Simulation summary

* NbLuSr2O6 in P2_1/c: DFT-r2SCAN volume 13.8 Å3/atom
* ordered HfGa1.5Al0.5 in Cmmm: DFT-r2SCAN volume 17.2 Å3/atom
* Ga3Ti10As3 in P-62m: DFT-r2SCAN volume 16.0 Å3/atom
* wurtzite mercury selenide in P6_3mc: HSE06+D3 volume 28.2 Å3/atom; vs measured: HgSe (F-43m): volume = 28.07 Å³/atom (diffraction)
* Zr9C2N4 in P-3c1: DFT-r2SCAN volume 14.8 Å3/atom
* alpha-VSr2O4: r²SCAN+U volume 13.3 Å3/atom; vs measured: volume = 13.22 Å³/atom (diffraction)
* W3Ta2 in P4/nmm, nonmagnetic calculation: DFT-r2SCAN volume 16.6 Å3/atom
* In2SbTe3 in Immm: r²SCAN+rVV10 volume 30.5 Å3/atom
* Nb2Ti5O14 in Cmmm: DFT-r2SCAN volume 10.9 Å3/atom
* CsAlSe2 in C2/c: r²SCAN+rVV10 volume 31.4 Å3/atom
* NiAs-type SnCu: r²SCAN+rVV10 volume 18.3 Å3/atom; vs measured: volume = 19.33 Å³/atom (diffraction)
* Ta2Cr3Si in P63/mmc: DFT-r2SCAN volume 13.6 Å3/atom
* Zr3Ni in Cmcm: DFT-r2SCAN volume 19.9 Å3/atom
* Al2TeSe2 in R-3m: r²SCAN+rVV10 volume 23.3 Å3/atom
* Nb7Zr8ScC16 in P-1: DFT-r2SCAN volume 12.2 Å3/atom
* ReY2C2 in Pnma: r²SCAN+rVV10 volume 16.5 Å3/atom
* Ca2Cl3F in Ibam: r²SCAN+rVV10 volume 20.9 Å3/atom
* ZnCu2SiSe2S2 in P1: DFT-r2SCAN volume 19.5 Å3/atom
* NaNi47Cu16 in I4/mmm: DFT-r2SCAN volume 10.8 Å3/atom
* Al2Pd13 in C2/m: DFT-r2SCAN volume 14.7 Å3/atom
* Co13Mn4Pr2 in R3m, nonmagnetic calculation: DFT-r2SCAN volume 12.3 Å3/atom
* W12Al7NiO48 in P1: PBE0 volume 15.6 Å3/atom
* DySbTe2Se in R3m: r²SCAN+rVV10 volume 30.8 Å3/atom
* Cr7Ca8TlF40 in P-1: r²SCAN+U volume 14.4 Å3/atom
* Ba4YbSn11O16 in Pm, no spin: r²SCANh volume 19.4 Å3/atom
* Sn3MnCd4Ag8Se12S4 in Cm: r²SCAN+rVV10 volume 26.1 Å3/atom
* NaHoO2 in C2/c: r²SCAN+rVV10 volume 13.2 Å3/atom
* GaTaO3 in C2/m: DFT-HSE06 volume 17.7 Å3/atom
* HfNa2S3 in C2/m: r²SCAN+rVV10 volume 20.3 Å3/atom
* AlIn4AgSe8 in P-42m: r²SCAN+rVV10 volume 27.7 Å3/atom
* ScMoO2 in P2/c: DFT-r2SCAN volume 13.3 Å3/atom
* CaMn2F6 in P42/mnm: r²SCAN+U volume 14.0 Å3/atom